First-principles data

compound, symmetry, system, functional, remark, result, measured
Hf2CN, R-3m, interstitial B, r2SCAN meta-GGA, "with one N atom pushed out of its site, sensitive to the k-mesh", single-atom boron binding energy in the host -3.75 eV, -
monoclinic KYMnWO6, P21, -, r2SCAN meta-GGA, -, B_0 110 GPa, -
NaNiAsO4, R-3, -, r2SCAN meta-GGA, -, total magnetic moment per atom 0.00 μB per atom, -
CaLaZnNbO6, Pc, no spin, r2SCAN meta-GGA, -, B_0 159 GPa, -
orthorhombic MnFe8, Fmmm, -, r2SCAN meta-GGA, -, formation energy from the elements 0.05 eV/atom, -
triclinic NbWO5, P-1, -, r2SCAN+U, -, mean atomic volume 12.0 A^3/atom, -
cubic CoPt3Si8(100) slab, Pm-3m, without spin polarization, r2SCAN meta-GGA, -, work function φ 4.87 eV, -
tetragonal Tl4PbSe3, I4/mcm, -, HSE06 with spin-orbit coupling, -, calculated band gap 0.00 eV, "Tl4PbSe3 (tetragonal, P4/ncc): band gap = 0.34 eV (single crystal, ellipsometry / UV-vis diffuse reflectance)"